DFT results

GaInO3 [C2/m] by PBE0@PBE => computed energy band gap 3.7 eV [experimental value: band gap = 3.3 eV (β-Ga2O3 type, approximate)]
layered hexagonal aluminium nitride, P63/mmc symmetry prior to optimization by GW (G0W0 from PBE) => computed energy band gap 4.8 eV [experimental value: AlN (2H, P63mc): band gap = 6.2 eV (direct)]
nisbite (nickel diantimonide) by rev-vdW-DF2 => computed energy band gap 0.0 eV
Cd3ZnSe4 [P3m1], +4.5% axial strain in the [11-20] direction by PW91 => computed energy band gap 0.6 eV
Zr3TiS8 [Amm2], 4.5 GPa by r²SCAN => computed energy band gap 0.8 eV
Ga4P3As [Cm], +1.5% axial strain in the [010] direction by revPBE+D3(BJ) => computed energy band gap 1.2 eV [experimental value: GaP0.75As0.25 (alloy, F-43m): band gap = 2.12 eV (300 K, indirect, single-crystal epitaxial film, optical measurement)]
ZnSiO3 [R32], +3% uniaxial strain along [11-20] by HSE06@PBE => computed energy band gap 5.1 eV
rock salt zinc(II) oxide, (111)-plane biaxial strain: -1% by PBE0@PBE => computed energy band gap 3.2 eV [experimental value: unstrained ZnO (P63mc): band gap = 3.2 eV (300 K)]
K2WAgF6 [Fm-3m] by GGA-PBE (remark: doubtful: a missing or small moment may come from starting with too little spin, or none) => computed energy band gap 0.0 eV
SnSi4C5 [P3m1], +1% axial strain in the [1-100] direction by HSE06@PBE => computed energy band gap 1.8 eV
yttrium orthoniobate [I-4m2], +2% axial strain in the [110] direction by HSE06@PBE => computed energy band gap 3.8 eV [experimental value: YNbO4 (C2/c): optical gap = 4.4 eV (at an unstated temperature, from Tauc plots of transmittance, on a single crystal)]
tetragonal rutile vanadium(IV) oxide, (100)-plane biaxial strain: +0.8% by r²SCAN => computed energy band gap 0.0 eV [experimental value: unstrained VO2 (phase not stated): band gap = 0.6 eV (insulating phase)]
HfZrNi2Sn2 [R3m], (11-20)-plane biaxial strain: +3% by GW (G0W0 from PBE) => computed energy band gap 0.5 eV
hafnium orthosilicate [F-43m] by DFT-LDA => computed energy band gap 5.0 eV [experimental value: HfSiO4 (amorphous): band gap = 6.0 eV]
wurtzite GaN [P63mc] by GW (G0W0 from PBE) => computed energy band gap 2.5 eV [experimental value: band gap = 3.4 eV (wurtzite, optical)]
Sn2GeSi2 [Imm2] by DFT-LDA => computed energy band gap 0.0 eV
NiAuCu2In2 [P3m1] by rSCAN => computed energy band gap 0.0 eV
ZrVSi2 [P2_1/m] by RPBE => computed energy band gap 0.0 eV
ZrTiVN3 [P3m1] by r²SCAN => computed energy band gap 0.0 eV
ScAlN2 [P4/mmm], (100)-plane biaxial strain: +1.6% by r2SCAN+D3(BJ) => computed energy band gap 1.1 eV
Pb3SnO4 [Pm], (001)-plane biaxial strain: -2% by DFT-LDA => computed energy band gap 1.4 eV
MgZnF4 [Cmmm], under +4.5% shear between [010] and [001] by GGA-PBE => computed energy band gap 4.7 eV
2H delafossite AuAlO2 by DFT-LDA => computed energy band gap 0.9 eV
Mo3NbS8 [Pmm2] by DFT-LDA => computed energy band gap 0.0 eV